r2SCAN predicts that ordered InSe0.5S0.5 (R3m, rhombohedral) has a lowest zone-center optical phonon frequency (negative if imaginary) of 28.54 cm⁻¹.
HSE06 predicts that ordered V2In0.5Ga0.5C (P-6m2, hexagonal) has a mean atomic volume of 12.3 Å^3/atom.
PBEsol predicts that MgIn2S4 (P-42m, tetragonal) (remark: without LO-TO splitting) has a maximum zone-center phonon frequency (no LO-TO splitting) of 345 cm⁻¹.
r2SCAN+D3(BJ)-ATM gives Sr3Ti2ZrO9 (P-3m1, trigonal) (+2.4% isotropic strain within the (0001) plane) a theoretical Eg (direct) of 2.660 eV.
MS0 predicts that BaSrAu (P2/m, monoclinic) has a DOS within ~0.4 eV of EF of 0.803 states/eV per atom.
mBEEF gives ordered Cd0.5Zn0.5Te (Pmm2, orthorhombic) (+2% biaxial strain parallel to (001), zero out-of-plane strain) a theoretical Eg (direct) of 1.188 eV.
r2SCAN predicts that In2Ga4PAs5 (Pmm2, orthorhombic) has a lowest zone-center optical phonon frequency (negative if imaginary) of 50.93 cm⁻¹.
LDA gives Zr4PtGe (I422, tetragonal) a mean atomic volume of 19.1 Å^3/atom.
PBEsol gives scheelite-type YVO4 (I41/a) a mean atomic volume of 11.6 Å^3/atom. Measurements on YVO4 (I41/amd) find a volume of 13.28 Å³/atom (diffraction).
SOGGA predicts that rutile SnO2 (P42/mnm) (+4.5% shear strain between [001] and [110]) has an E_strain of 6.873 meV atom⁻¹ and a shear component of the stress tensor of 4.022 GPa.
r2SCAN+SOC gives BeAgAuSiS4 (I-4, tetragonal) (remark: doubtful: the cell and its end members may not have kept one structure) an energy relative to the composition-weighted average of BeAg2SiS4 and BeAu2SiS4 in their I-4 forms of -2.286 meV atom⁻¹.
PET-MAD-S 1.6 (machine-learned potential) predicts that ordered Ba0.25Sr0.75HAs (Imm2, orthorhombic) has a heat of formation of -0.79 eV/atom.
HLE16 gives ordered Mg0.5Cd0.5S0.5Se0.5 (R3m, rhombohedral) a theoretical Eg (direct) of 2.693 eV.
LDA predicts that Sc6O (P-31m, trigonal) has a DOS within ~0.2 eV of EF of 1.539 states/eV per atom.
LDA gives AgAuICl (Cm, monoclinic) a directionally averaged hole effective mass (harmonic mean) of 1.361 m_e.
r2SCAN+rVV10 gives Re9CN2 (P-62m) (remark: doubtful: it includes the strain energy of another functional's geometry) a heat of formation of -0.12 eV/atom.